Calculated properties

HSE06 hybrid DFT gives a (10-10)-oriented surface of trigonal Zr6CN2 in #162 (film thickness 4.9 Å) a work function of 2.91 eV.

HSE06 hybrid DFT gives Eu2PBr in R-3m a magnetic moment of 3.50 μB per atom.

DFT-LDA gives a (100) surface slab of Hf4Se (thickness ~8 Å, Ti replacing the outermost Hf atoms) (remark: doubtful) a work function of 3.29 eV.

MACE-MPA-0 (machine-learned potential) gives tetragonal TiMgLi2O4 in #119 a formation energy of -2.75 eV per atom.

BEEF-vdW predicts that a neutral missing Au atom (VAu) (13-fold site) in triclinic Al2Au8Mg in #2 (33-site supercell, all Δμ = 0 relative to the elemental phases) (remark: doubtful: it includes the strain energy of another functional's geometry) has a formation energy of 0.29 eV.

DFT (PBEsol) gives the (11-20) surface of YInSe2 in R3m (4.0 Å film) an ionization energy of 5.24 eV.

r2SCAN meta-GGA predicts that Fe replacing Cu (FeCu) in stannite CZGeS (1 in every 10 substituted) has a lattice constant a of 5.285 Å, a lattice constant c of 10.65 Å, a mean distance from the doped site to its 4 nearest neighbours of 2.283 Å and a change in volume per atom of 0.393 %.

HSE06 hybrid DFT gives monoclinic Sr6SeTe5 in #12 a formation energy of -1.99 eV per atom.

DFT (PBEsol) predicts that a neutral missing O atom (Va_{O}) in trigonal V2UO6 in #162 (calculated in a cell of 27 atoms) has a mean outward shift of the defect site's first shell of neighbours of 0.156 Å and a largest shift of a host atom of 0.181 Å.

DFT (PBEsol) predicts that F replacing O (FO) in pyrite iridium(IV) oxide (doped with 12.5% fluorine) has a density of states within about 0.4 eV of the Fermi level of 0.572 states/eV per atom.

HISS predicts that W substituting for Au in AuIn2 in Fm-3m (1 in 8) has a density of states within about 0.4 eV of the Fermi level of 0.302 states/eV per atom.

DFT (PBEsol) gives a (100)-oriented surface of monoclinic NbTiSi4 in #12 (film thickness 20.4 Å) a density of states within about 0.2 eV of the Fermi level of 0.515 states/eV per atom.

r2SCAN+D3(BJ) predicts that monoclinic TaHfTeSSe2 in #12 has a formation energy of -1.14 eV per atom.

MEAM (force field) predicts that monoclinic Co8Fe3Cr in #8 has a shear modulus (Hill average) of 70.49 GPa, a Young's modulus (Hill average) of 189.9 GPa, a highest zone-centre vibration of the computed cell of 306.1 cm⁻¹, a Poisson's ratio (Hill average) of 0.347, a longitudinal speed of sound in a polycrystal of 5.967 km/s and a transverse speed of sound in a polycrystal of 2.888 km/s.

HSE06 hybrid DFT gives monoclinic ordered SrNiSn0.5Si0.75Ge0.75 in #8 (remark: doubtful: it includes the strain energy of another functional's geometry) an energy of mixing from Sr2Ni2SnSi3 and Sr2Ni2SnGe3 in the Cm structure of 0.017 meV/atom.

MACE-MPA-0 (machine-learned potential) predicts that Ca3AgGa3Sn2 in P-62m has a formation energy of -0.46 eV per atom.

DFT (PBEsol) gives a (100)-oriented surface of tetragonal WSi2C3 in #119 (film thickness 6.2 Å) a work function of 4.96 eV.

HSE06 hybrid DFT gives a (110)-oriented surface of orthorhombic gallium(III) arsenate in #20 (film thickness 10.0 Å) an electron affinity of 4.25 eV.

HSE06 hybrid DFT predicts that Li replacing Cd (LiCd) (site 2 of 4) in rhombohedral ordered Cd0.5Zn0.5S0.5Se0.5 in #160 (1 in every 12 substituted) (remark: doubtful: the cell isn't fully relaxed) has a calculated widest gap near the Fermi level of 1.659 eV and a calculated gap between filled and empty levels of 0.000 eV. As measured, Cd0.5Zn0.5S0.5Se0.5 (wurtzite, P63mc) has a band gap of 2.45 eV (film, 300 K, optical transmission).

HISS+SOC gives a (100)-oriented surface of orthorhombic calcium metastannate (film thickness 8.5 Å) a calculated smallest direct gap of 4.042 eV.

optB88-vdW gives the (10-10) surface of Y3MnAl3Ge2 in P-62m (6.0 Å film) (remark: not the ground state) a magnetic moment of 0.31 μB per atom.

HISS gives a neutral Al vacancy in Zn7Al in C2/m (32-atom cell) a density of states within about 0.4 eV of the Fermi level of 0.259 states/eV per atom.

r2SCAN+rVV10 gives N substituting for O (next to 2 Ni) in Y2Ni2O7 in Fd-3m (1 in 28) a substitution energy of 3.85 eV.

r2SCAN+SOC predicts that Te replacing Sb (TeSb) in monoclinic CdSbP in #5 (1 in every 8 substituted) (remark: doubtful: it includes the strain energy of another functional's geometry) has a substitution energy of 0.35 eV.

PBEsol+DMFT gives trigonal manganese(II) fluorosulfate in #147 a largest lasting moment of a d shell in the paramagnet of 4.861 μB and a largest instantaneous moment of a d shell of 4.875 μB.

r2SCAN+rVV10 predicts that a (11-20)-oriented surface of rhombohedral ordered Hf0.5Ti0.5Ni in #166 (film thickness 6.2 Å) has a surface energy of 2.37 J/m².

r2SCAN meta-GGA gives a (010)-oriented surface of orthorhombic CuAuBa2 in #38 (film thickness 9.1 Å) a work function of 2.67 eV.

PET-OMAD-S (machine-learned potential) gives a neutral Hg-on-Tl antisite (HgTl) in monoclinic Hg3Tl2Se4 in #15 (36-site supercell, all Δμ = 0 relative to the elemental phases) a formation energy of 1.00 eV.

DFT (PBEsol) predicts that a neutral missing Fe atom (VFe) in cubic FeTl2LiF6 in #225 (40-site supercell, all Δμ = 0 relative to the elemental phases) has a formation energy of 5.21 eV.

PET-OMat-S (machine-learned potential) predicts that orthorhombic ordered InP0.25As0.25Sb0.5 in #38 has a bulk modulus of 42 GPa.

MACE-MPA-0 (machine-learned potential) predicts that a (11-20)-oriented surface of hexagonal AuBaO2 in #194 (film thickness 6.3 Å) has a surface energy of 0.41 J/m².

r2SCAN meta-GGA gives Sb substituting for Mo in SrMoF6 in R-3 (1 in 4) (remark: doubtful: the cells may differ in a second way, such as a distortion that only some of them made, so their differences needn't come from the stated change) a density of states within about 0.4 eV of the Fermi level of 0.206 states/eV per atom.